Calculated properties

Measurements on TlSe (I4/mcm) find a volume of 28.02 Å³/atom (diffraction). When tetragonal thallium monoselenide is calculated with OFR2, the atomic volume is 28.0 Å^3/atom.
When cubic Hf3N4 (space group I-43d) is calculated with revTPSS, the isotropic shear modulus is 155 GPa, the orientation-averaged Young's modulus is 388 GPa, the ν (polycrystalline) is 0.250, the elastic stiffness c11 is 473 GPa, the elastic stiffness c12 is 152 GPa and the elastic stiffness c13 is 152 GPa.